{"compound": "SrC2N2Te2", "space_group": "C2/c, No. 15", "method": "GLLB-SC", "calculated minimum vertical band gap [eV]": 3.779}
{"compound": "BiInO3 (bismuth indate)", "space_group": "Pnma, No. 62", "method": "DFT (PBE)", "calculated minimum vertical band gap [eV]": 2.448}
{"compound": "SnHf3O8", "space_group": "Amm2, No. 38", "system": "+1.5% uniaxial strain parallel to [001]", "method": "rev-vdW-DF2", "calculated minimum vertical band gap [eV]": 2.810}
{"compound": "ScAlO3", "space_group": "R3m", "method": "GW (G0W0 from PBE)", "calculated minimum vertical band gap [eV]": 4.811}
{"compound": "ordered W0.25Mo0.75Te2", "space_group": "Pmm2, No. 25", "system": "(010) in-plane biaxial strain of -1%", "method": "PBE0@PBE", "calculated minimum vertical band gap [eV]": 1.951}
{"compound": "β-gallium(III) nitride", "system": "(001) in-plane biaxial strain of +1.6%", "method": "HSE06@PBE", "calculated minimum vertical band gap [eV]": 2.811, "experiment": "unstrained GaN (zincblende, F-43m): band gap 3.3 eV (0 K)"}
{"compound": "zinc-blende aluminium phosphide", "system": "under biaxial strain of +2.4% in the (110) plane, other dimensions fixed", "method": "HSE06 hybrid DFT", "calculated minimum vertical band gap [eV]": 3.433, "experiment": "unstrained AlP (F-43m): smallest direct gap 3.62 eV (experimental value from Madelung's handbook)"}
{"compound": "ordered CuBr0.5I0.5", "space_group": "Pmc2_1, No. 26", "method": "MS2", "calculated minimum vertical band gap [eV]": 0.990}
{"compound": "thortveitite-type Ca2As2O7", "space_group": "C2/m", "method": "HSE06@PBE", "calculated minimum vertical band gap [eV]": 5.418}
{"compound": "4H-silicon carbide", "system": "+0.8% uniaxial strain parallel to [1-100]", "method": "GW (G0W0 from PBE)", "calculated minimum vertical band gap [eV]": 4.253, "experiment": "unstrained SiC (3C, F-43m): smallest direct gap 6.0 eV (298 K)"}
{"compound": "ordered OsGe0.25Si0.75", "space_group": "R3, No. 146", "system": "(11-20) in-plane biaxial strain of +1.5%", "method": "HSE06@PBE", "calculated minimum vertical band gap [eV]": 0.902}
{"compound": "anti-Ruddlesden-Popper Ca4P2O", "system": "+1.12% shear deformation between [001] and [110]", "method": "HSE06@PBE", "calculated minimum vertical band gap [eV]": 2.480}